Task: estimate the DFT-PBEsol result for Mg3CdO4 (Pm-3m) (+2% biaxial strain in the (110) plane, other dimensions held).
Answer: static εr 23

Q: What does DFT-PBE give for ordered Ge0.2Si0.8C (#160) (constrained to the SnSi4C5 lattice)?
A: The harmonic mean of the directional hole effective masses is 0.555 m_e.

Task: estimate the PBE+D3 result for orthorhombic tridymite (SiO2) (#20).
Answer: V/N 14 Å³/atom
Measurements on SiO2 (C2221) find a volume of 15.08 Å³/atom (diffraction).

Task: estimate the DFT-r2SCAN result for LiCoOsO4 (P4122).
Answer: magnetic moment 0.4 μ_B/atom

Task: estimate the HSE06@PBE result for HfSi3C4 (#156) (at 10 GPa).
Answer: calculated Eg (direct) 2.102 eV

Q: What does DFT-PBEsol give for Ba2OsGaO6 (#225) (constrained to the Sr2OsGaO6 lattice)?
A: The average DOS within approximately ±0.2 eV of the Fermi level is 0.230 states/eV per atom, the electron spin polarization in an energy window around EF is 24.37 % and the highest spin moment of any atom is 1.141 μB.

Q: What does RPBE give for Ti3PtS8 (#166)?
A: The calculated band gap Eg is 0.2 eV.

Q: What does DFT-PBE give for Si3C5 (P-43m) (-1.5% biaxial strain in the (001) plane) (remark: without LO-TO splitting)?
A: The maximum zone-center phonon frequency (no LO-TO splitting) is 907 cm⁻¹.

Task: estimate the DFT-PBEsol result for Li5MoNAs2 (#123).
Answer: ΔHf -0.5 eV/atom

Task: estimate the WC result for Ga2AsSb (Pmm2) (on the lattice of Al2AsSb) (remark: doubtful).
Answer: mean carrier speed at the Fermi energy 9.639 10⁵ m/s

Task: estimate the PET-OMAD-S (machine-learned potential) result for δ-MoN (#186) (-4.5% uniaxial deformation along [0001], cell otherwise fixed).
Answer: E_strained − E_unstrained 46.29 meV/atom and uniaxial stress (+ tensile, − compressive) -35.09 GPa

Q: What does DFT-PBEsol give for ordered MgS0.5Te0.5 (#156)?
A: The V/N is 27 Å³/atom.

Task: estimate the PBE+D3(BJ) result for NbMoS3Se (P3m1).
Answer: V/N 19 Å³/atom

Task: estimate the DFT-PBE result for Au (#225).
Answer: elastic stiffness coefficient c44 36.94 GPa, Poisson's ratio (Voigt–Reuss–Hill average) 0.422, longitudinal acoustic velocity (polycrystalline average) 2.982 km/s, vt (polycrystal) 1.094 km/s and θD^el 140.3 K
Measurements on Au (Fm-3m) find a C44 of 42 GPa (cubic, single crystal, 296.5 K), a Poisson's ratio of 0.42 (fcc, as drawn), a longitudinal speed of sound of 3.24 km/s (approximate), a transverse speed of sound of 1200 m/s (293 K, hard-drawn) and a Debye temperature of 165 K (fcc).

Task: estimate the HSE03 result for Mg2CrSeO8 (Amm2) (on the lattice of Mg2CrWO8).
Answer: calculated Eg (direct) 3.557 eV

Q: What does DFT-PBEsol give for ordered MnGa0.5Al0.5Sn (#99)?
A: The magnetic moment is 0.7 μ_B/atom.